Calculated properties

Crystal  Symmetry  System  experiment  Theory  Remark  Result
Ni₉FeMn₂  P4/mmm  -  -  DFT-PBE  -  formation energy -0.12 eV/atom
BHfN₂Cl  I-4m2  -  -  PET-MAD-S 1.6 (machine-learned potential)  -  formation energy -1.38 eV/atom
Ta2VW3  Cmmm  -  -  DFT-PBEsol  -  formation energy -0.06 eV/atom
SnO₂  Pbcn  at the lattice parameters of TiO₂  SnO2 (Pbcn): band gap 3.74 eV (film, optical transmission)  DFT-PBE  -  computed band gap 2.27 eV
Ni2In-type InCu₂  -  at the lattice parameters of Ni₂In  -  optB88-vdW  -  density of states within about 0.2 eV of the Fermi level 0.185 states/eV per atom
Ni₉Pt₂Fe  P4/mmm  biaxial ε∥ = +2%, (110) plane  -  DFT-PBEsol  -  lattice constant a 3.578 Å; lattice constant c 10.88 Å; density 11.62 g/cm³; mean distance to the nearest neighbour 2.484 Å; shortest distance from Pt to its first shell of neighbours 2.488 Å; longest distance from Pt to its first shell of neighbours 2.603 Å
SnC  P63/mmc  -  -  DFT-PBEsol  -  shear modulus (Hill average) 73.57 GPa; Young's modulus (Hill average) 184.3 GPa; elastic constant C11 272.9 GPa; elastic constant C12 116.7 GPa; elastic constant C13 71.61 GPa; elastic constant C33 137.6 GPa
TaSn3S7Se  P3m1  -  -  r²SCAN+rVV10  -  formation energy -0.69 eV/atom
InBiO₂S  I4mm  -  -  DFT-PBE  -  formation energy -0.92 eV/atom
HfSi₂N₄  Cc  -  -  DFT-r2SCAN  doubtful: it includes the strain energy of another functional's geometry  formation energy -1.28 eV/atom
AlInCu₂O₄  P-3m1  biaxial ε∥ = +3%, (10-10) plane  -  GW (G0W0 from PBEsol)  -  computed smallest direct gap 2.246 eV
half-Heusler BiPtLu  F-43m  -  -  CHGNet 0.3.0 (machine-learned potential)  -  lowest optical phonon at the zone centre (negative if imaginary) 74.81 cm⁻¹
GeS  -  free-standing 2D crystal, in-plane εxx = εyy = +2.4%  -  DFT-PBE  doubtful: it relaxed to a cell whose proportions differ from the given one's by over 8%  ionization energy 5.17 eV
MgSiN₂  P3m1  external pressure of 3 GPa  MgSiN2 (Pna21): smallest direct gap 6.35 eV (film, optical transmittance)  LDA (VWN)  -  computed smallest direct gap 1.649 eV
Ni  Fd-3m  -  Ni (Fm-3m): shear modulus 75.8 GPa (polycrystal, 293 K, soft); Ni (fcc, Fm-3m): Young's modulus 207 GPa (average); Ni (phase not stated): Poisson's ratio 0.31 (commercially pure, 99.5% Ni)  DFT-r2SCAN  doubtful  shear modulus (Hill average) 89.69 GPa; Young's modulus (Hill average) 232.2 GPa; elastic constant C11 287.4 GPa; elastic constant C12 139.0 GPa; elastic constant C44 101.8 GPa; Poisson's ratio (Hill average) 0.295
W₃Ta  Cmmm  -  -  revTPSS  -  density of states within about 0.2 eV of the Fermi level 0.371 states/eV per atom; mean Fermi velocity 7.485 10⁵ m/s
CuPt-ordered In2PAs  R3m  +3% biaxial strain in the (0001) plane, other dimensions held  -  rSCAN  doubtful: the gap is so narrow that the bands may be crossed or inverted  computed band gap 0.05 eV
SnZr₂SiO₈  Pmmm  -  -  SevenNet-0 (machine-learned potential)  -  formation energy -2.59 eV/atom
GaTaC2  P63mc  -  -  DFT-PBE  -  lowest optical phonon at the zone centre (negative if imaginary) 69.18 cm⁻¹
Ta₂NbVSi₂  Amm2  external pressure of 6 GPa  -  DFT-PBE  -  volume 15.3 Å³/atom
CdCl2  Ibam  -  -  r²SCAN+rVV10  -  mean electron effective mass 0.42 m_e
Al₂In₂HgCdO₈  Pm  biaxial ε∥ = -2.4%, (001) plane  -  AM05  -  energy relative to the unstrained cell 10.34 meV/atom; mean in-plane stress, positive in tension -5.715 GPa
Rh₃MoZr₂  R-3m  biaxial ε∥ = +3%, (0001) plane  -  DFT-PBE  -  strain normal to the (0001) plane -2.218 %
beta-SiBr₄  -  [001] axis strained uniaxially by -1.5%  SiBr4 (P21/c): a = 10.132, b = 6.7, c = 10.239 Å (147 K, synchrotron X-ray powder diffraction, on the paper's own axes); unstrained SiBr4 (cubic, Pa-3): density 3.292 g/cm³ (194 K)  r²SCAN+D3(BJ)  -  lattice constant a 10.07 Å; lattice constant b 6.718 Å; lattice constant c 10.01 Å; density 3.484 g/cm³; mean distance to the nearest neighbour 2.193 Å; shortest distance from Si to its first shell of neighbours 2.191 Å
matlockite-type BaFI  -  -  volume 28.74 Å³/atom (diffraction)  DFT-r2SCAN  -  volume 29.2 Å³/atom
GeSiN₂O  Cc  external pressure of 6 GPa  -  PBE0  -  computed smallest direct gap 6.389 eV
Rh₂Th  Fd-3m  -  -  DFT-r2SCAN  -  density of states within about 0.2 eV of the Fermi level 0.897 states/eV per atom
LaP5  P21/m  +1.5% biaxial strain in the (001) plane, other dimensions held  -  DFT-PBEsol  doubtful: this method may have relaxed the cell to another structure than the given one  mean distance to the nearest neighbour 2.319 Å; shortest distance from La to its first shell of neighbours 2.890 Å; longest distance from La to its first shell of neighbours 3.321 Å
Al₂CuPt  P-3m1  -  -  DFT-PBEsol  -  density 8.142 g/cm³; mean distance to the nearest neighbour 2.536 Å; lattice constant a 3.805 Å; lattice constant c 5.085 Å; mean distance from the Cu site to its 8 nearest neighbours 2.542 Å
Sn₂CaSrO₆  P4/mmm  -  -  PBEsol+U  doubtful  hole mass (harmonic mean over directions) 1.008 m_e
wurtzite CuCl  P6₃mc  biaxial ε∥ = +1%, (0001) plane  -  DFT-PBE  -  energy relative to the unstrained cell 0.595 meV/atom; mean in-plane stress, positive in tension 0.638 GPa
Al₂CdMgSc₂O₈  Pm  -  -  MACE-MPA-0 (machine-learned potential)  -  formation energy -2.98 eV/atom